First-principles data

Mg4AgCu (1 0 0) in I422, 16.2 Å thick film by r²SCAN+rVV10 => surface energy γ 1.19 J/m2
VNi2Ge, (010) film, about 8 Å thick (on the ordered crystal's own axes) by DFT-PBEsol => unit-cell parameter a 5.031 Å, b 5.191 Å, mean NN distance 2.378 Å, vertical height h between the lowest and highest atoms 6.114 Å
ZrTaW4 in P6_3mc by DFT-r2SCAN => density 15.56 g/cc, mean NN distance 2.789 Å, unit-cell parameter a 5.351 Å, cell length c 8.675 Å, Ta–neighbour distance averaged over the 16 closest atoms 3.162 Å, Zr–neighbour distance averaged over the 16 closest atoms 3.162 Å
delafossite silver indium oxide in R-3m, rhenium substitutional on silver, substituted fraction x = 1/7 by r²SCAN+rVV10 => computed HOMO-LUMO gap 0.000 eV
Y2Pd3ZnSi4 in P-4m2, silver substitutional on palladium (4-fold site), substituted fraction x = 1/12 by DFT-r2SCAN => unit-cell parameter a 4.088 Å, cell length c 10.27 Å, mean dopant–neighbour distance over the 4 closest atoms 2.575 Å, relative change in volume per atom 0.668 %
CsAg3Se2 in C2/m by DFT-PBEsol => mean atomic volume 25.0 Å3/atom [observed: volume = 26.02 Å³/atom (diffraction)]
Y6PdCu5 in Cmmm, platinum substitutional on copper (site 2 of 3), substituted fraction x = 1/15 by DFT-PBEsol => electronic density of states near the Fermi level (within about 0.4 eV) 0.686 states/eV per atom
IrPdSi2 (0 1 0) in P2_1/m, 7.0 Å thick film by DFT-r2SCAN => surface energy γ 1.95 J/m2
Sc2CoSiGe in C2/m, hafnium substitutional on scandium (6-fold site), substituted fraction x = 1/12 by DFT-r2SCAN => electronic density of states near the Fermi level (within about 0.4 eV) 0.594 states/eV per atom
cadmium(II) sulfide (CdS) in P4_2/mnm by DFT-HSE06 => computed band gap Eg 2.29 eV [observed: CdS (hexagonal): band gap = 2.5 eV (direct, bulk)]
Y6TaNbO14 in C2/m, neutral oxygen vacancy (site 4 of 5), supercell of 44 atoms by DFT-HSE06 (remark: doubtful: two programs disagree under PBEsol) => computed HOMO-LUMO gap 1.379 eV, cell spin magnetic moment 2 Bohr magnetons
GaAl3P3Sb in Cm by DFT-r2SCAN => unit-cell parameter a 6.879 Å, b 3.973 Å, cell length c 13.16 Å, density 3.373 g/cc, mean NN distance 2.404 Å, Sb–neighbour distance averaged over the 4 closest atoms 2.581 Å